rhombohedral ZrSi4C3Ge2 (R3m) was studied in rev-vdW-DF2, where its mean density of states in a window of roughly ±0.2 eV centred on EF equals 0.326 states/eV per atom. A 2D slab of gallium telluride (GaTe) was studied in DFT-r2SCAN, where its VBM depth below vacuum equals 5.50 eV. Within DFT-PBE, monoclinic hafnium silicate (HfSiO4) (P21) is found to have a formation enthalpy of -3.06 eV/atom. In the lab, HfSiO4 (I41/amd) shows a formation enthalpy of -2050 kJ/mol (powder, 298 K, drop solution calorimetry). Within MACE-MPA-0+D3(BJ) (machine-learned potential), tetragonal GeHf3O8 (P-4m2) is found to have an atomic volume of 27.9 Å^3/atom. Within DFT-PBE, rhombohedral Sn2C3Si3 (R3m) is found to have a formation enthalpy of 1.14 eV/atom. NiAl3 (C2/m) was studied in DFT-PBEsol, where its atomic volume equals 13.9 Å^3/atom. A 2D slab of BiSbSe3 was studied in DFT-PBE, where its minimum optical phonon frequency ω_min at the Γ point (imaginary modes negative) equals 45.21 cm⁻¹. Within SevenNet-l3i5 (machine-learned potential), hexagonal Zr3Co3Ge2Si (P-6) is found to have an atomic volume of 15.3 Å^3/atom. rhombohedral Fe3AlO6 (R3) (+0.8% uniaxial strain along [0001]) was studied in SevenNet-l3i5 (machine-learned potential), where its atomic volume equals 10.1 Å^3/atom. Within DFT-PBE, Zn5S3Se2 (R3m) is found to have a hole effective mass (harmonic mean over directions) of 0.344 m0. HfWTi2O8 (Pmm2) was studied in PET-MAD-S 1.6 (machine-learned potential), where its minimum optical phonon frequency ω_min at the Γ point (imaginary modes negative) equals -82.85 cm⁻¹. Within DFT (LDA), tetragonal magnesium metastannate (MgSnO3) (P4mm) is found to have a theoretical minimum direct band gap of 1.481 eV. rhombohedral Na2SnMoO6 (R-3) was studied in PET-OMat-S+D3(BJ) (machine-learned potential), where its atomic volume equals 11.8 Å^3/atom. Within PBEsol+D3(BJ), hexagonal AuBeSb (P63mc) is found to have a mean density of states in a window of roughly ±0.2 eV centred on EF of 0.126 states/eV per atom. hexagonal lanthanum oxide (P-3m1) (+1% biaxial strain in the (0001) plane) was studied in DFT-PBE, where its minimum optical phonon frequency ω_min at the Γ point (imaginary modes negative) equals 97.67 cm⁻¹ and its ⟨ε∞⟩ equals 4.768. Experimentally, unstrained La2O3 (P-3m1) has an electronic permittivity of 4 (refractive index squared). trigonal InY3Al2N6 (P3m1) was studied in DFT-HSE06, where its theoretical energy gap equals 2.20 eV. Within DFT (LDA), a sheet of MnTe is found to have a spin polarisation of the electronic states near the Fermi level of 52.52 % and a highest spin moment of any atom of 1.504 μ_B. Pd2GeSi (Pmc21) (+2% uniaxial strain along [001], other dimensions held) was studied in DFT-PBEsol, where its strain energy equals 4.226 meV per atom and its uniaxial tensile stress (negative in compression) equals 4.163 GPa. tetragonal HfGeN2 (P4/mmm) was studied in DFT-PBEsol (remark: without LO-TO splitting), where its ω_max(Γ) equals 451 cm⁻¹. Within rev-vdW-DF2, trigonal Ge2BiGaS5 (P3m1) (at 3 GPa) is found to have a cell parameter a of 3.752 Å, a lattice parameter c of 14.79 Å, a crystallographic density Dx of 5.379 g/cm³, a ⟨dNN⟩ of 2.596 Å, a minimum first-shell distance around S of 2.416 Å and a distance from sulfur to the furthest atom in its first coordination sphere of 2.951 Å. Within DFT-PBE, rhombohedral ordered Ga0.5InAl0.5O3 (R3) (remark: doubtful: it includes the strain energy of another functional's geometry) is found to have a formation enthalpy of -1.88 eV/atom. InTe (I4/mcm) (+3% biaxial strain in the (001) plane, other dimensions held) was studied in DFT (LDA) (remark: without LO-TO splitting), where its ω_max(Γ) equals 185 cm⁻¹. CuIn (P-6m2) (on the lattice of AgIn) was studied in DFT-r2SCAN, where its ⟨dNN⟩ equals 2.965 Å and its mean distance d_avg of the 12 nearest atoms from the Cu site equals 3.083 Å. Within DFT-PBEsol, tetragonal ordered Hf0.5Zr0.5O2 (P-4m2) (-1.6% biaxial strain in the (110) plane) is found to have an out-of-plane strain ε⊥ for the (110) orientation of 0.653 %. CsSnI3 (Pm-3m) (on the lattice of CsSnBr3) was studied in PBEsol+D3(BJ), where its incompressibility equals 43 GPa. Within DFT-r2SCAN, monoclinic ordered Cd0.6Zn0.4S0.6Se0.4 (Cm) (+2.25% uniaxial strain along [001]) is found to have an atomic volume of 24.4 Å^3/atom. trigonal Pb2CGe (P3m1) was studied in PW91 (remark: doubtful: it includes the strain energy of another functional's geometry), where its formation enthalpy equals 0.98 eV/atom. Within LDA (VWN), trigonal TaV2MoCN3 (P3m1) is found to have a DOS at EF of 0.273 states/eV per atom. monoclinic LuZrPtAu3 (Cm) (at 16 GPa) was studied in PBE+rVV10L, where its DOS at EF equals 0.342 states/eV per atom. orthorhombic Ag2NiSn (Pmm2) was studied in DFT-PBE, where its mean density of states in a window of roughly ±0.2 eV centred on EF equals 0.480 states/eV per atom. A 2D slab of gold difluoride (AuF2) was studied in DFT (LDA), where its work function equals 6.51 eV. Within HSE06@PBE, Cs2Se3 (Cmc21) is found to have a theoretical energy gap of 1.60 eV.